{"compound": "Mg2TiSiO6", "space_group": "R-3", "system": "R-3-type order, 100% pairs of dissimilar atoms", "method": "rigid-ion Morse (force field)", "B_0 [GPa]": 181}
{"compound": "La2RuAlO6", "space_group": "P4/mmm", "method": "PET-OMat-S (machine-learned potential)", "B_0 [GPa]": 190}
{"compound": "HfW2TiSi8", "space_group": "Amm2", "method": "MACE-MPA-0 (machine-learned potential)", "remark": "doubtful: it relaxed to a cell whose proportions differ from the given one's by over 8%", "B_0 [GPa]": 139}
{"compound": "Ru", "space_group": "Fm-3m", "method": "GGA-PBEsol", "B_0 [GPa]": 343, "observed": "Ru (P63/mmc): bulk modulus = 320.8 GPa (300 K)"}
{"compound": "Pd", "space_group": "Fm-3m", "method": "GGA-PBEsol", "B_0 [GPa]": 205, "observed": "bulk modulus = 193 GPa (fcc, 298 K, from elastic constants)"}
{"compound": "BaSrHfTiO6", "space_group": "P42/mmc", "method": "SevenNet-l3i5 (machine-learned potential)", "B_0 [GPa]": 163}
{"compound": "La2Ag3Au3Al4", "space_group": "Amm2", "method": "MACE-MPA-0 (machine-learned potential)", "B_0 [GPa]": 88}
{"compound": "face-centered cubic Au", "method": "TPSS", "B_0 [GPa]": 177, "observed": "bulk modulus = 173 GPa"}
{"compound": "Y3Sc4InN8", "space_group": "Pmmm", "method": "GGA-PBEsol", "B_0 [GPa]": 189}
{"compound": "InAl2GaSe6", "space_group": "Cm", "method": "SevenNet-0 (machine-learned potential)", "remark": "doubtful: it relaxed to a cell whose proportions differ from the given one's by over 8%", "B_0 [GPa]": 13}
{"compound": "Ca3PbS", "space_group": "Pm-3m", "system": "at 1 gigapascals", "method": "RPBE+D3", "remark": "doubtful: differences from other cells or methods may come from unequal k-meshes, smearings or other settings", "B_0 [GPa]": 39}
{"compound": "Ca3CTe", "space_group": "Pm-3m", "method": "RPBE", "B_0 [GPa]": 44}
{"compound": "Al3Ni", "space_group": "Pm-3m", "method": "PBE+SOC", "B_0 [GPa]": 111}
{"compound": "rock-salt LaAs", "method": "GGA-PBE", "B_0 [GPa]": 66, "observed": "bulk modulus = 92 GPa"}
{"compound": "CrMoC2", "space_group": "P4/mmm", "method": "MACE-MPA-0 (machine-learned potential)", "B_0 [GPa]": 324}
{"compound": "Ti4Ta3VC8", "space_group": "C2/m", "method": "PET-OMAD-S (machine-learned potential)", "B_0 [GPa]": 266}
{"compound": "SnSi3", "space_group": "P-4m2", "method": "GFN1-xTB (tight binding)", "B_0 [GPa]": 80}
{"compound": "V2HF", "space_group": "P-4m2", "method": "MACE-MPA-0 (machine-learned potential)", "remark": "doubtful: it relaxed to a cell whose proportions differ from the given one's by over 8%", "B_0 [GPa]": 104}
{"compound": "HgBiAlTe4", "space_group": "I-4", "method": "PET-OMAD-S (machine-learned potential)", "B_0 [GPa]": 26}
{"compound": "GaPO4", "space_group": "I-4", "method": "PBE+D3(BJ)", "B_0 [GPa]": 27}
{"compound": "PdS", "space_group": "P63mc", "method": "MACE-MPA-0 (machine-learned potential)", "remark": "doubtful: it relaxed to a cell whose proportions differ from the given one's by over 8%", "B_0 [GPa]": 82}
{"compound": "TiTaAgCu2", "space_group": "I4mm", "method": "MACE-MPA-0 (machine-learned potential)", "B_0 [GPa]": 120}
{"compound": "Y2InGaO6", "space_group": "P-6m2", "method": "MACE-MPA-0 (machine-learned potential)", "B_0 [GPa]": 156}
{"compound": "Ta3SbO10", "space_group": "Pm", "method": "MACE-MPA-0+D3(BJ) (machine-learned potential)", "B_0 [GPa]": 193}
{"compound": "Fe4Pt", "space_group": "I4/mmm", "method": "PET-OMat-S (machine-learned potential)", "B_0 [GPa]": 169}
{"compound": "ZrC", "space_group": "F-43m", "system": "lattice fixed to that of SnC", "method": "WC", "B_0 [GPa]": 153, "observed": "unstrained ZrC (cubic, Fm-3m): bulk modulus = 223 GPa (polycrystal, 293 K)"}
{"compound": "LiCoSc2", "space_group": "Fm-3m", "method": "GGA-PBEsol", "B_0 [GPa]": 82}
{"compound": "SrPbO3", "space_group": "Pm-3m", "system": "lattice fixed to that of SrTiO3", "method": "SevenNet-0 (machine-learned potential)", "B_0 [GPa]": 263}
{"compound": "B2 NiAl", "space_group": "Pm-3m", "method": "DFT-LDA", "B_0 [GPa]": 181, "observed": "bulk modulus = 158 GPa"}
{"compound": "Al", "space_group": "Fm-3m", "system": "relaxed from fcc", "method": "r²SCAN", "B_0 [GPa]": 93, "observed": "bulk modulus = 70 GPa"}
{"compound": "half-Heusler LiZnAs", "space_group": "F-43m", "method": "DFT-LDA", "B_0 [GPa]": 66}
{"compound": "CuSe", "space_group": "F-43m", "method": "AM05", "B_0 [GPa]": 77}